Calculated properties

Q: What does PET-OMat-S (machine-learned potential) give for the (10-10) surface of Ru (d_slab = 9.4 Å)?
A: The specific surface energy is 2.84 J m-2.

Task: estimate the DFT-PBE result for the (0 0 1) surface of Pt (d_slab = 6.0 Å).
Answer: specific surface energy 1.86 J m-2
Experiment gives Pt (Fm-3m) a mean surface energy of 2.49 J/m² (by extrapolating the liquid's surface tension to 0 K).

Task: estimate the SCAN result for the (1 1 0) surface of ZnTe (d_slab = 6.4 Å) (remark: doubtful: it includes the strain energy of another functional's geometry).
Answer: specific surface energy 0.35 J m-2
Experiment gives it a surface energy of 0.56 J/m² ((110) face, fracture energy, fracture experiments).

Task: estimate the DFT-PBE result for the (0 0 1) surface of TaW₂ [Fmmm] (d_slab = 13.5 Å) (remark: doubtful: it includes the strain energy of another functional's geometry).
Answer: specific surface energy 3.15 J m-2

Task: estimate the DFT-r2SCAN result for the (0 0 1) surface of HfTa₂Si₆ [C222] (d_slab = 6.6 Å).
Answer: specific surface energy 2.47 J m-2

Task: estimate the PW91 result for the (0 1 0) surface of wolframite InTaO₄ (d_slab = 11.6 Å).
Answer: specific surface energy 0.76 J m-2

Q: What does PET-MAD-S 1.6 (machine-learned potential) give for the (1 0 0) surface of TaWMo [Fmm2] (d_slab = 6.3 Å)?
A: The specific surface energy is 3.59 J m-2.

Task: estimate the DFT-PBE result for the (1 0 0) surface of W₂Mo [C2/m] (d_slab = 14.3 Å).
Answer: specific surface energy 3.64 J m-2

Q: What does DFT-PBEsol give for the (1 1 0) surface of TiIrSi₂ [Pmc2₁] (d_slab = 8.9 Å)?
A: The specific surface energy is 1.12 J m-2.

Q: What does DFT-r2SCAN give for the (0 0 1) surface of CoNiSi₂ [P2₁] (d_slab = 13.4 Å)?
A: The specific surface energy is 1.36 J m-2.

Q: What does SevenNet-0 (machine-learned potential) give for the (1 0 0) surface of NaMnP [P4/nmm] (d_slab = 9.3 Å)?
A: The specific surface energy is 0.82 J m-2.

Task: estimate the SevenNet-0 (machine-learned potential) result for the (0 0 1) surface of rock salt SrO [Fm-3m] (d_slab = 10.4 Å).
Answer: specific surface energy 0.45 J m-2

Q: What does SevenNet-l3i5 (machine-learned potential) give for the (001) surface of Co2GeSi [P21] (13.5 Å film)?
A: The specific surface energy is 1.59 J m-2.

Q: What does DFT-PBEsol give for the (110) surface of δ′-Ti2N [I41/amd] (5.8 Å film)?
A: The specific surface energy is 2.99 J m-2.

Q: What does PET-OMAD-S (machine-learned potential) give for the (11-20) surface of Nb₂CN [R-3m] (d_slab = 7.9 Å)?
A: The specific surface energy is 2.87 J m-2.

Task: estimate the vdW-DF-cx result for the (11-20) surface of wurtzite InP (d_slab = 6.3 Å) (remark: doubtful: it includes the strain energy of another functional's geometry).
Answer: specific surface energy 0.74 J m-2
Experiment gives InP (F-43m) a surface energy of 0.86 J/m² (single crystal, (110) face, indentation bend fracture).

Task: estimate the PET-OMAD-S (machine-learned potential) result for the (1 1 0) surface of c-BP (d_slab = 6.4 Å).
Answer: specific surface energy 2.22 J m-2

Q: What does LAK give for the (10-10) surface of Sn₃SSe₂ [P-3m1] (d_slab = 14.4 Å) (remark: doubtful: it includes the strain energy of another functional's geometry)?
A: The specific surface energy is -0.07 J m-2.

Task: estimate the DFT-PBE result for the (0 0 1) surface of α-cristobalite SiO₂ [P4₁2₁2] (d_slab = 5.3 Å).
Answer: specific surface energy 1.91 J m-2
Measurements on SiO2 (phase not stated) find a mean surface energy of 0.287 J/m².

Q: What does DFT (LDA) give for the (10-11) surface of AlB2-type ScB₂ [P6/mmm] (d_slab = 10.7 Å) (remark: doubtful: it includes the strain energy of another functional's geometry)?
A: The specific surface energy is 2.76 J m-2.

Task: estimate the DFT (LDA) result for the (100) surface of rammelsbergite (NiAs2) [Pnnm] (11.8 Å film) (remark: doubtful: it includes the strain energy of another functional's geometry).
Answer: specific surface energy 1.64 J m-2

Task: estimate the DFT-r2SCAN result for the (1 0 0) surface of rutile TiO₂ (d_slab = 9.2 Å).
Answer: specific surface energy 0.96 J m-2
In the lab, TiO2 (rutile, P42/mnm) shows a mean surface energy of 2.2 J/m² (anhydrous surface).

Task: estimate the DFT-r2SCAN result for the (0 0 1) surface of C54 TiGe₂ [Fddd] (d_slab = 13.1 Å).
Answer: specific surface energy 1.65 J m-2

Q: What does PET-OMAD-S (machine-learned potential) give for the (11-20) surface of ordered ZnS₀.₅Se₀.₅ [R3m] (d_slab = 7.8 Å)?
A: The specific surface energy is 0.42 J m-2.